Simulation summary

Sc2SnO [P6_3/mmc, hexagonal] was studied in DFT (PBEsol), where its heat of formation equals -1.9 eV atom⁻¹.
Pd4Ni [R-3m, rhombohedral] (spins alternating (11-20) planes) was studied in DFT (r2SCAN), where its volume equals 14 Å³/atom.
MgTaAg6 [P4/mmm, tetragonal] was studied in hybrid DFT (HSE06), where its D(E) averaged from about 0.2 eV below to about 0.2 eV above E_F equals 0.515 states/eV per atom.
Ca2Cu3AlGa4 [P-4m2, tetragonal] was studied in optB88-vdW, where its D(E) averaged from about 0.2 eV below to about 0.2 eV above E_F equals 0.418 states/eV per atom.
Sn2Ge3Se2Te3 [C2/m, monoclinic] was studied in hybrid DFT (HSE06), where its calculated band gap equals 0.3 eV.
Y3As2Bi [P-3m1, trigonal] (P-3m1 order with 17% unlike pairs) was studied in DFT (PBEsol), where its volume equals 26 Å³/atom.
In2Al5P3As4 [R3m, rhombohedral] was studied in DFT (PBEsol), where its CBM effective mass equals 0.33 m0.
Within hybrid DFT (HSE06), Ti2MnFeIr2Al2 [P-4m2] is found to have a calculated band gap of 0.0 eV.
Cu3AgAl3 [P1, triclinic] (P1 order with 42% unlike pairs) was studied in AM05 (remark: doubtful: it includes the strain energy of another functional's geometry), where its heat of formation equals -0.1 eV atom⁻¹.
C9H5F3MoO3 [P1, triclinic] was studied in rVV10, where its volume equals 12 Å³/atom. In experiments on it, the volume is 12.06 Å³/atom (123 K, diffraction).
Within DFT (PBEsol), Mn2Hg2STe3 [R3m] (remark: not the ground state) is found to have a D(E) averaged from about 0.2 eV below to about 0.2 eV above E_F of 0.212 states/eV per atom, a DOS spin polarization near E_F of -22.07 % and a max. atomic spin moment m_s of 4.179 μ_B.
SrCu4Sn2 [I4/mcm] was studied in PET-OMat-S (machine-learned potential), where its c44 equals 26.78 GPa, its isotropic Poisson ratio (VRH) equals 0.341, its polycrystalline longitudinal sound velocity equals 3.911 km s⁻¹, its v_t (polycrystal) equals 1.920 km s⁻¹ and its Debye temperature from elastic constants equals 241.1 K.
MgHg5S6 [C222] was studied in PET-MAD-S 1.6 (machine-learned potential), where its volume equals 26 Å³/atom.
Within HSE06+BSE, Y3GaO6 [Cmc2_1, orthorhombic] (at 10 GPa) is found to have an optical reflectivity at a wavelength of 589 nm of 11.93 % and a 589 nm refractive index of 2.055.
Within hybrid DFT (HSE06), TaTcIrAl [P-43m, cubic] (remark: doubtful: it includes the strain energy of another functional's geometry) is found to have an energy relative to the ordered F-43m structure of 56.31 meV/atom.
Cs2TiF2Cl4 [C2/m, monoclinic] was studied in DFT (LDA) (remark: doubtful), where its directional harmonic mean hole mass ⟨1/m_h*⟩⁻¹ equals 1.295 m0.